SrWF6 [P312] | PBEsol | volume 17.0 Å³ per atom
S4 Se4 Ta1 Ti3 [P3m1, #156] | HSE06+D3(BJ) | volume 19.4 Å³ per atom
SnGe5C2 [Cmm2], at 6 GPa | GFN1-xTB (tight binding) (remark: doubtful: it relaxed to a cell whose proportions differ from the given one's by over 8%) | volume 16.3 Å³ per atom
C1 Ca1 Cs1 F1 O3 [P-6m2, #187] | r2SCAN | wavenumber of the lowest-lying optical phonon at the Brillouin zone centre (negative if imaginary) -100.3 cm-1 | direction-averaged optical dielectric constant 2.528 | static refractive index n(0) averaged over directions 1.590 | Δn (n_e − n_o) -0.107
Br3 Cl1 S4 Ti1 Zr1 [P1, #1] | HSE06+D3(BJ) | ΔE_f -1.42 eV atom⁻¹
wurtzite zinc telluride, +0.75% uniaxial deformation along [11-20] | LDA | volume 26.8 Å³ per atom; vs lab value: unstrained ZnTe (P63mc): volume = 27.59 Å³/atom (diffraction)
alpha-vanadium pentoxide [Pmmn, #59], sheared by +0.75% between the [010] and [100] axes | PBEsol | E_strain 0.094 meV/atom | τ_shear 0.317 GPa
C1 Ge3 Sn6 [R3m, #160], 6 GPa | LDA | average DOS within approximately ±0.2 eV of the Fermi level 0.130 states/eV per atom
L11 PtPd [R-3m, #166] | PBEsol+DMFT | largest persistent d-electron local moment in the paramagnet 0.095 Bohr magnetons | maximum instantaneous local moment of a d shell 0.742 Bohr magnetons | mass enhancement factor 1.083
MgZn4O5 [R3m] | r2SCAN | electron band mass 0.23 m0
Au1 Co1 In3 [P3m1, #156] | PBEsol | volume 19.2 Å³ per atom
Co4Mn3NiB4 [Amm2] | r2SCAN (remark: doubtful) | net spin moment 0.88 μB/atom
As1 Ba2 Ca4 P2 Sb1 [I4mm, #107] | SCAN | m_h* (harmonic average over directions) 1.787 m0 | ΔE_mix vs. P4mm BaCa2PSb and P4mm BaCa2PAs 1.399 meV/atom
B1 Co3 Ti1 [Pm-3m, #221] | RPA@PBEsol (remark: doubtful: it includes the strain energy of another functional's geometry) | ΔE_f -0.21 eV atom⁻¹
RbHgScF6 [P312], -1.2% uniaxial strain along [11-20] | PBEsol | ε_s 8.0
Ca2 Cd1 O6 Se1 [R-3, #148] | r²SCAN+D3(BJ)-ATM | electron band mass 0.48 m0
3C-silicon carbide | r2SCAN | Voigt–Reuss–Hill shear modulus 204.4 GPa | VRH Young's modulus 471.7 GPa | C11 414.2 GPa | C12 133.5 GPa | C44 263.1 GPa | ν (Hill average) 0.154; vs lab value: shear modulus = 191 GPa (β), Young's modulus = 430 GPa (β, cubic), C11 = 390 GPa (cubic), C12 = 142 GPa (β, single crystal, 298 K), C44 = 256 GPa (β, single crystal, 298 K), Poisson's ratio = 0.17 (3C, 298 K, isotropic aggregate average from single-crystal elastic constants)
BaCu4As2 [Cmmm], at 5 GPa | HSE06 | computed VBM–CBM gap 0.00 eV
As2 Cr1 Hf1 [P-3m1, #164], +1% (0001) biaxial strain | SCAN | net spin moment 0.00 μB/atom
gamma′-tetranickel nitride | LDA | net spin moment 0.29 μB/atom
Hf1 Li1 Rh1 Si1 [F-43m, #216] | vdW-DF3-opt1 | wavenumber of the lowest-lying optical phonon at the Brillouin zone centre (negative if imaginary) 193.0 cm-1
Ga2 Mg1 [C2/c, #15] | r2SCAN | ΔE_f -0.05 eV atom⁻¹; vs lab value: Ga2 Mg1 (phase not stated): formation enthalpy = -34.2 kJ/mol (referred to solid Mg and solid Ga)
Pt2Ag3Au3 [Fmmm] | PBEsol | incompressibility 176 GPa
AlNbO4 (aluminum niobate) [F-43m, #216] | HSE06 | computed direct band gap 6.622 eV